Crystal; Space group; Case; Method; Remark; Result; experiment
WC-type NbN; P-6m2; -1% uniaxial strain along [11-20]; DFT (r2SCAN); -; "DOS within ~0.2 eV of EF 0.085 states/eV per atom; strain energy Es 1.721 meV per atom; uniaxial stress (tension positive) -5.343 GPa"; -
Cd3GeI8; R-3m; +1% biaxial strain in the (0001) plane; r2SCAN+rVV10; -; cell volume per atom 36 A^3/atom; -
orthorhombic BeCdSeTe; Pmm2; -; hybrid DFT (HSE06); -; theoretical minimum vertical band gap 1.827 eV; -
hexagonal magnesium lead sulfide MgPbS2; P6_3mc; -; SCAN+rVV10; -; electron band mass 0.43 m_0; -
hexagonal lithium niobium oxide LiNbO2; P6_3/mmc; -2% biaxial strain in the (10-10) plane; DFT (r2SCAN); -; "c 10.23 Å; mass per unit volume 5.939 g/cc; mean nearest-neighbor separation 2.074 Å; shortest bond length from Li to its first coordination sphere 2.060 Å; longest center-to-vertex distance in the Li coordination polyhedron 2.107 Å; ε⊥ (normal to the (10-10) plane) 0.773 %"; unstrained LiNbO2 (P63/mmc): a = 2.9, c = 10.46 Å (experimental value quoted from earlier work)
tetragonal Cs2SrMnI2Br4; I4/mmm; -; DFT (LDA); doubtful: it includes the strain energy of another functional's geometry; ΔEf -1.7 eV per atom; -
tetragonal intermetallic Rh3Ga2Al; P4/mmm; on the lattice of Co3Ga2Al; DFT (PBEsol); -; DOS within ~0.2 eV of EF 0.273 states/eV per atom; -
WRuAl; P3112; -; SevenNet-l3i5 (machine-learned potential); doubtful: the cell is unstable against strain in DFT; B0 210 GPa; -
orthorhombic Rb2NaAgTiSe4; C222; at 2 GPa; rMS-RPBEl; -; cell volume per atom 31 A^3/atom; -
rhombohedral KAsF6; R-3; -1.5% uniaxial strain along [0001]; DFT (PBEsol); -; static dielectric constant ε0 7; -
monoclinic Au2SbTe; Cm; -; HSEsol; -; cell volume per atom 23 A^3/atom; -
orthorhombic intermetallic MnNiAl2; Cmmm; -; DFT (LDA); -; magnetization M 0.5 μ_B/atom; Ni0.5Mn0.5Al (alloy, Pm-3m): saturation moment per atom = 0.385 μB (4 K, vibrating sample magnetometry)
tetragonal ordered Hf1.5Ti0.5Pd; P4mm; -; HSE03; -; cell volume per atom 19 A^3/atom; -
monoclinic ordered Sc0.25Ga0.25Al0.5N; P2/m; -; DD-r2SCANH; -; theoretical bandgap 3.2 eV; -
rhombohedral NaLi2AsBr6; R-3; -; PET-OMat-S (machine-learned potential); -; "arithmetic mean of the Voigt and Reuss shear moduli 7.25 GPa; E_VRH 18.40 GPa; elastic constant C11 34.68 GPa; elastic constant C12 11.10 GPa; elastic constant C13 5.90 GPa; elastic constant C33 15.43 GPa"; -
orthorhombic intermetallic Nb5Fe; Cmmm; on the lattice of V5Fe; WC; -; DOS within ~0.2 eV of EF 0.587 states/eV per atom; -